DFT results

Calculations on trigonal KNaSnF6 (space group P312) with MS1 yield a mean atomic volume of 18 Å3/atom. Measurements on KNaSnF6 (Pna21) find a volume of 15.98 Å³/atom (diffraction).
Calculations on RuCoAl (space group Cmcm) (+0.8% biaxial strain in the (001) plane) with DFT-HSE06 yield a mean atomic volume of 13 Å3/atom.
Calculations on orthorhombic Cd2PbS2Te (space group Imm2) with TPSS (remark: doubtful: it relaxed to a cell whose proportions differ from the given one's by over 8%) yield a mean atomic volume of 30 Å3/atom.
Calculations on trigonal CoAuCu (space group P3m1) (+3% biaxial strain in the (11-20) plane) with MS-B86bl yield a mean atomic volume of 14 Å3/atom.
With DFT-r2SCAN, we obtain for Mg4ZnO5 (space group Immm) (at 6 GPa) a mean atomic volume of 9 Å3/atom.
Calculations on D022 VPt3 (space group I4/mmm) with DFT-PBEsol yield a mean atomic volume of 14 Å3/atom. When VPt3 (I4/mmm) is measured, the volume is 14.58 Å³/atom (diffraction).
Calculations on tetragonal ordered KBr0.2I0.8 (space group I4/mmm) with PBEsol+D3(BJ) yield a mean atomic volume of 39 Å3/atom.
With DFT-HSE06, we obtain for monoclinic InGa3AlAs2Sb3 (space group Cm) (at 4.5 GPa) a mean atomic volume of 26 Å3/atom.
With DFT-r2SCAN, we obtain for monoclinic Cu2In2SO3 (space group Cm) (remark: doubtful: the cells may differ in a second way, such as a distortion that only some of them made, so their differences needn't come from the stated change) a mean atomic volume of 15 Å3/atom.
Calculations on MoAlO4 (space group Cmmm) with DFT-r2SCAN yield a mean atomic volume of 10 Å3/atom.
Calculations on Nb2V3Al (space group R-3m) with DFT-PBEsol yield a mean atomic volume of 15 Å3/atom.
With DFT-PBEsol, we obtain for monoclinic W2AlGaS8 (space group Cm) a mean atomic volume of 18 Å3/atom.
With DFT-PBEsol, we obtain for orthorhombic Pb3Se4 (space group Pbam) a mean atomic volume of 28 Å3/atom.
With DFT-r2SCAN, we obtain for NiAs-type AlAs a mean atomic volume of 18 Å3/atom. Experiment gives AlAs (F-43m) a volume of 22.67 Å³/atom (diffraction).
With BEEF-vdW, we obtain for orthorhombic Ga2BiAsO8 (space group Cmmm) a mean atomic volume of 11 Å3/atom.
Calculations on tetragonal Ni2AuCd (space group P4/mmm) (+0.5% uniaxial strain along [100]) with PET-MAD-S 1.6 (machine-learned potential) yield a mean atomic volume of 14 Å3/atom.
With DFT-PBEsol, we obtain for A15 V3Ir (+3.6% biaxial strain in the (111) plane) a mean atomic volume of 14 Å3/atom. Experiment gives unstrained V3Ir (Pm-3n) a volume of 13.70 Å³/atom (diffraction).
With PET-MAD-S 1.6 (machine-learned potential), we obtain for orthorhombic PtSi (space group Cmcm) a mean atomic volume of 16 Å3/atom. Experiment gives PtSi (Pnma) a volume of 14.79 Å³/atom (diffraction).
With DFT (LDA), we obtain for cubic Ca3AsBr3 (space group Pm-3m) a mean atomic volume of 27 Å3/atom.
With DFT-PBEsol, we obtain for tetragonal Ag5Cu3 (space group P4/mmm) (+1.5% uniaxial strain along [110]) a mean atomic volume of 15 Å3/atom.
With r2SCAN+SOC, we obtain for tetragonal TiMo5Sb2 (space group P-4m2) a mean atomic volume of 16 Å3/atom.
With mBEEF, we obtain for tetragonal TiMoGe (space group P4/nmm) a mean atomic volume of 15 Å3/atom.
Calculations on tetragonal Na2HgSiSe4 (space group I-42m) with DFT (LDA) yield a mean atomic volume of 27 Å3/atom.
Calculations on tetragonal Zn3Al (space group I4/mmm) with DFT-PBEsol yield a mean atomic volume of 15 Å3/atom.